Calculated properties

Formula; Space group; Case; experiment; Method; Calculated max. energy gap near E_F [eV]; Calculated ε(lowest unoccupied) − ε(highest occupied) [eV]
low cristobalite (silicon(IV) oxide); -; neutral O-site vacancy, 24-atom cell; undoped SiO2 (amorphous): band gap = 9.1 eV; PBE0@PBE; 7.727; 7.727
Cd1 Mg1 O3 Zn1; P21; -; -; LDA; 0.843; 0.843
Ta2O5; Cmmm; -; Ta2O5 (phase not stated): band gap = 3.85 eV (crystalline); PBE; 2.220; 2.220
Ba2 O6 Ti1 Zr1; Fm-3m; Rb substitutional on Ba, 1 in 8; undoped Ba2 O6 Ti1 Zr1 (alloy, Pm-3m): band gap = 3.3 eV (diffuse reflectance); PBEsol; 2.319; 0.000